Calculations on Cd4Te2SeS (I-42m) with Boltzmann equation in r²SCAN+rVV10 yield a relative coherence contribution to the lattice thermal conductivity at 300 K (BTE, r2SCAN) of 2.98 %, an anisotropy factor κ_lat(max)/κ_lat(min) at T = 300 K from the BTE with the r2SCAN meta-GGA of 1.19, a lowest directional κL at 300 K (r2SCAN, phonon BTE) of 2.93 W/(m·K), an average relative linewidth ⟨Γ/ω⟩ at 300 K from the r2SCAN phonon Boltzmann equation of 2.79 % and an isotropically averaged lattice contribution to the thermal conductivity at 300 K (vdW-corrected r2SCAN) of 3.31 W/(m·K). Calculations on takedaite (calcium orthoborate) with Boltzmann equation in r²SCAN yield a relative coherence contribution to the lattice thermal conductivity at 300 K (BTE, r2SCAN) of 37.88 %, a maximum-to-minimum directional phonon thermal conductivity ratio at 300 K from the r²SCAN functional of 1.07, a r2SCAN phonon thermal conductivity κph in the direction of poorest heat conduction at 300 K of 1.98 W/(m·K), a mean phonon Γ/ω (r2SCAN, 300 K) of 4.0 % and a r2SCAN BTE lattice thermal conductivity at 300 K, averaged over x, y and z of 2.07 W/(m·K). Calculations on BaCaGe (Pnma) with Boltzmann equation in r²SCAN yield a relative coherence contribution to the lattice thermal conductivity at 300 K (BTE, r2SCAN) of 7.51 %, an anisotropy factor κ_lat(max)/κ_lat(min) at T = 300 K from the BTE with the r2SCAN meta-GGA of 1.22, a lowest directional κL at 300 K (r2SCAN, phonon BTE) of 1.22 W/(m·K), an average relative linewidth ⟨Γ/ω⟩ at 300 K from the r2SCAN phonon Boltzmann equation of 2.28 %, a r2SCAN BTE lattice thermal conductivity at 300 K, averaged over x, y and z of 1.34 W/(m·K) and an average lattice thermal conductivity at 300 K for a grain size of 20 nm (r2SCAN) of 0.646 W/(m·K). With Boltzmann equation in r²SCAN, we obtain for GeO8Zr3 (I-42m, No. 121) a relative coherence contribution to the lattice thermal conductivity at 300 K (BTE, r2SCAN) of 11.24 %, an anisotropy factor κ_lat(max)/κ_lat(min) at T = 300 K from the BTE with the r2SCAN meta-GGA of 1.26, a lowest directional κL at 300 K (r2SCAN, phonon BTE) of 3.77 W/(m·K), an average relative linewidth ⟨Γ/ω⟩ at 300 K from the r2SCAN phonon Boltzmann equation of 2.33 %, a r2SCAN BTE lattice thermal conductivity at 300 K, averaged over x, y and z of 4.43 W/(m·K) and an average lattice thermal conductivity at 300 K for a grain size of 20 nm (r2SCAN) of 2.83 W/(m·K). With Boltzmann equation in r²SCAN, we obtain for Ge3Si (P-4m2, No. 115) a relative coherence contribution to the lattice thermal conductivity at 300 K (BTE, r2SCAN) of 0.00 %, an anisotropy factor κ_lat(max)/κ_lat(min) at T = 300 K from the BTE with the r2SCAN meta-GGA of 1.20, a lowest directional κL at 300 K (r2SCAN, phonon BTE) of 48.33 W/(m·K), an average relative linewidth ⟨Γ/ω⟩ at 300 K from the r2SCAN phonon Boltzmann equation of 0.30 % and an isotropic average of the lattice thermal conductivity at 300 K at the r2SCAN level of 54.9 W/(m·K). Calculations on gallium(II) sulfide (R-3m, No. 166) with Boltzmann equation in r²SCAN+D4 yield a relative coherence contribution to the lattice thermal conductivity at 300 K (BTE, r2SCAN) of 0.21 %, a r2SCAN BTE lattice thermal conductivity at 300 K, averaged over x, y and z of 23.60 W/(m·K), a mode-averaged phonon linewidth normalized by frequency at 300 K in r2SCAN with van der Waals corrections of 0.5 %, a lowest directional κL at 300 K (r2SCAN, phonon BTE) of 2.73 W/(m·K) and a ratio of the largest to the smallest principal lattice thermal conductivity at 300 K in r2SCAN with van der Waals interactions of 12.5. Measurements on GaS (P63/mmc) find a thermal conductivity of 10 W/(m K) (single crystal, in the basal plane, 295 K, steady-state heat flow). With Boltzmann equation in r²SCAN, we obtain for germanium disulfide (Fd-3m, No. 227) a relative coherence contribution to the lattice thermal conductivity at 300 K (BTE, r2SCAN) of 7.33 %, an anisotropy factor κ_lat(max)/κ_lat(min) at T = 300 K from the BTE with the r2SCAN meta-GGA of 1.00, a lowest directional κL at 300 K (r2SCAN, phonon BTE) of 5.08 W/(m·K), an average relative linewidth ⟨Γ/ω⟩ at 300 K from the r2SCAN phonon Boltzmann equation of 2.80 % and an isotropic average of the lattice thermal conductivity at 300 K at the r2SCAN level of 5.08 W/(m·K). Calculations on lithium cadmium borate (P-1, No. 2) with Boltzmann equation in r²SCAN yield a relative coherence contribution to the lattice thermal conductivity at 300 K (BTE, r2SCAN) of 4.10 %, an anisotropy factor κ_lat(max)/κ_lat(min) at T = 300 K from the BTE with the r2SCAN meta-GGA of 1.77, a lowest directional κL at 300 K (r2SCAN, phonon BTE) of 4.37 W/(m·K), an average relative linewidth ⟨Γ/ω⟩ at 300 K from the r2SCAN phonon Boltzmann equation of 2.61 % and an isotropic average of the lattice thermal conductivity at 300 K at the r2SCAN level of 6.1 W/(m·K). Calculations on cubic cadmium telluride with Boltzmann equation in r²SCAN yield a relative coherence contribution to the lattice thermal conductivity at 300 K (BTE, r2SCAN) of 2.00 %, an anisotropy factor κ_lat(max)/κ_lat(min) at T = 300 K from the BTE with the r2SCAN meta-GGA of 1.00, a lowest directional κL at 300 K (r2SCAN, phonon BTE) of 6.11 W/(m·K), an average relative linewidth ⟨Γ/ω⟩ at 300 K from the r2SCAN phonon Boltzmann equation of 2.70 % and an isotropic average of the lattice thermal conductivity at 300 K at the r2SCAN level of 6 W/(m·K). Experimentally, CdTe (F-43m) has a thermal conductivity of 7.5 W/(m K) (300 K). Calculations on CaAl2O4 (Cmcm) with Boltzmann equation in r²SCAN yield a relative coherence contribution to the lattice thermal conductivity at 300 K (BTE, r2SCAN) of 17.63 %, an anisotropy factor κ_lat(max)/κ_lat(min) at T = 300 K from the BTE with the r2SCAN meta-GGA of 2.15, a lowest directional κL at 300 K (r2SCAN, phonon BTE) of 3.37 W/(m·K), an average relative linewidth ⟨Γ/ω⟩ at 300 K from the r2SCAN phonon Boltzmann equation of 4.93 %, a r2SCAN BTE lattice thermal conductivity at 300 K, averaged over x, y and z of 5.20 W/(m·K) and an average lattice thermal conductivity at 300 K for a grain size of 20 nm (r2SCAN) of 3.95 W/(m·K). Calculations on Cd4STe3 (Pmm2, No. 25) with Boltzmann equation in r²SCAN+rVV10 yield a relative coherence contribution to the lattice thermal conductivity at 300 K (BTE, r2SCAN) of 2.65 %, an anisotropy factor κ_lat(max)/κ_lat(min) at T = 300 K from the BTE with the r2SCAN meta-GGA of 1.20, a lowest directional κL at 300 K (r2SCAN, phonon BTE) of 3.03 W/(m·K), an average relative linewidth ⟨Γ/ω⟩ at 300 K from the r2SCAN phonon Boltzmann equation of 2.61 % and a r2SCAN BTE lattice thermal conductivity at 300 K, averaged over x, y and z of 3.24 W/(m·K). With Boltzmann equation in r²SCAN, we obtain for geikielite (MgTiO3) (R-3) a relative coherence contribution to the lattice thermal conductivity at 300 K (BTE, r2SCAN) of 4.69 %, an anisotropy factor κ_lat(max)/κ_lat(min) at T = 300 K from the BTE with the r2SCAN meta-GGA of 1.08, a lowest directional κL at 300 K (r2SCAN, phonon BTE) of 11.35 W/(m·K), an average relative linewidth ⟨Γ/ω⟩ at 300 K from the r2SCAN phonon Boltzmann equation of 1.77 % and an isotropic average of the lattice thermal conductivity at 300 K at the r2SCAN level of 12.0 W/(m·K). As measured, it has a thermal conductivity of 7.53 W/(m K) (commercial dielectric ceramic grade).